{"formula": "MgYPt2Si2", "sg": "P-3m1", "xc": "PBEsol", "remark": "without LO-TO splitting", "highest zone-center phonon frequency [cm-1]": 350}
{"formula": "PbSn5Se6(010)", "sg": "C2/m", "case": "slab thickness = 19.0 Å", "xc": "MACE-MPA-0 (machine-learned potential)", "surface energy [J/m2]": 0.3}
{"formula": "Pd8AuSn2(010)", "sg": "Immm", "case": "slab thickness = 10.8 Å", "xc": "HSE06", "work function [eV]": 4.8}
{"formula": "LaNiGe2(010)", "sg": "Pnma", "case": "slab thickness = 10.5 Å", "xc": "PBEsol", "computed band gap [eV]": 0.0}
{"formula": "GaBr2 (digallium tetrabromide)", "case": "(001) slab, thickness ≈ 10 Å", "xc": "LDA", "electron affinity [eV]": 4.1}
{"formula": "Fe3Ni2Cu", "sg": "C2", "xc": "rVV10", "density of states within about 0.4 eV of the Fermi level [states/eV per atom]": 1.004, "spin polarisation near the Fermi level [%]": -41.09, "largest spin moment on one atom [μB]": 2.506}
{"formula": "BaCaAsF", "case": "(101) slab, with a thickness of about 8 Å, orientation given in the ordered crystal's own axes", "xc": "PBEsol", "computed band gap [eV]": 1.4}
{"formula": "V3Mo4", "sg": "R-3", "case": "Re(Mo) (next to 2 Mo and 6 V), site fraction 1/16", "xc": "HSE06", "substitution energy [eV]": -0.9}
{"formula": "BaIr8P4", "sg": "P-1", "case": "S(P), site fraction 1/8", "xc": "HSE06", "substitution energy [eV]": 1.4}
{"formula": "Ta2Co", "sg": "I4/mcm", "xc": "EAM (force field)", "volume [Å³/atom]": 16, "experiment": "volume = 15.49 Å³/atom (diffraction)"}
{"formula": "ZrTi2In5(100)", "sg": "I4/mmm", "case": "slab thickness = 10.6 Å", "xc": "HSE06", "computed band gap [eV]": 0.0}
{"formula": "BaAg2Sb2", "sg": "P4/nmm", "xc": "r2SCAN+SOC", "formation energy [eV/atom]": -0.6}
{"formula": "Pb2CdSe3(10-10)", "sg": "P-3m1", "case": "slab thickness = 14.6 Å", "xc": "PBEsol", "electron affinity [eV]": 4.0}
{"formula": "Ca3SnGe5P6", "sg": "Cm", "xc": "rev-vdW-DF2", "reflectance at 589 nm [%]": 47.34, "refractive index at 589 nm": 4.857, "extinction coefficient at 589 nm": 1.609, "refractive index at 193 nm": 0.651, "extinction coefficient at 193 nm": 2.125}
{"formula": "MgCuIn4", "sg": "I4/mcm", "case": "neutral Cu(In), supercell size: 24 atoms", "xc": "rev-vdW-DF2", "density of states within about 0.4 eV of the Fermi level [states/eV per atom]": 0.355}
{"formula": "Sr2FeRuO6", "sg": "Fm-3m", "xc": "PBEsol", "remark": "doubtful", "elastic Debye temperature [K]": 536.0}
{"formula": "Ti2TaW2N5", "sg": "P3m1", "case": "neutral W(Ti) (site 2 of 2), relative to the pure elements, supercell of 40 atoms", "xc": "r2SCAN+D3(BJ)", "formation energy [eV]": 1.8}
{"formula": "Mg3PtAu2(110)", "sg": "P4/mmm", "case": "slab thickness = 9.0 Å", "xc": "HSE06", "computed band gap [eV]": 0.0}
{"formula": "SrLaIn", "sg": "P63/mmc", "case": "(11-20) surface, 11.2 Å film", "xc": "mBEEF", "work function [eV]": 3.2}
{"formula": "La4InTe3(100)", "sg": "I4/mmm", "case": "slab thickness = 12.8 Å", "xc": "HSE12", "computed band gap [eV]": 0.0}
{"formula": "β-Ti3Au", "case": "Hf(Ti), site fraction 1/24", "xc": "r2SCAN+rVV10", "substitution energy [eV]": 0.2}
{"formula": "Mg3Y3Ir2Zn", "sg": "P31m", "case": "Zr(Y), site fraction 1/9", "xc": "PET-OMat-S (machine-learned potential)", "substitution energy [eV]": 0.4}
{"formula": "Sr2Bi2O2Se3", "sg": "C2/m", "case": "As(Se) (10-fold site), site fraction 1/9", "xc": "HSE06", "computed widest gap near the Fermi level [eV]": 1.442, "computed gap between filled and empty levels [eV]": 0.000}
{"formula": "Na2Sb2Se3S", "sg": "Pm", "xc": "TASK", "median energy of the optical transitions [eV]": 4.325}
{"formula": "Nb5Co(010)", "sg": "Cmmm", "case": "slab thickness = 13.3 Å", "xc": "PBEsol", "work function [eV]": 4.6}
{"formula": "TiWMoAl", "sg": "F-43m", "xc": "SOGGA", "density of states within about 0.2 eV of the Fermi level [states/eV per atom]": 1.132, "mean Fermi velocity [10⁵ m/s]": 2.434}
{"formula": "NiSeS", "case": "N(S) in a sheet, N doping level: 12.5%", "xc": "r2SCAN", "density of states within about 0.4 eV of the Fermi level [states/eV per atom]": 0.491}
{"formula": "Hf2Zr2NbS10", "sg": "P-3m1", "case": "neutral S vacancy (site 3 of 5), 45-atom cell, from the pure elements", "xc": "PET-MAD-S 1.6 (machine-learned potential)", "remark": "doubtful: it includes the strain energy of another functional's geometry", "formation energy [eV]": 4.0}
{"formula": "Cu3BiS4", "sg": "I-42m", "case": "Co(Cu) (site 1 of 2), Co doping level: 16.7%", "xc": "HSE06", "density of states within about 0.4 eV of the Fermi level [states/eV per atom]": 0.302}
{"formula": "Ca2Ir2GaSi", "sg": "P4mm", "case": "Mg(Ca) (8-fold site), site fraction 1/8", "xc": "r2SCAN+SOC", "remark": "doubtful: it includes the strain energy of another functional's geometry", "substitution energy [eV]": 0.7}
{"formula": "Bi2Se2Te(100)", "sg": "Immm", "case": "slab thickness = 10.6 Å", "xc": "r2SCAN+rVV10", "electron affinity [eV]": 4.6}
{"formula": "V2WSi6", "sg": "C222", "case": "neutral W(V), supercell size: 36 atoms", "xc": "r2SCAN", "density of states within about 0.4 eV of the Fermi level [states/eV per atom]": 0.359}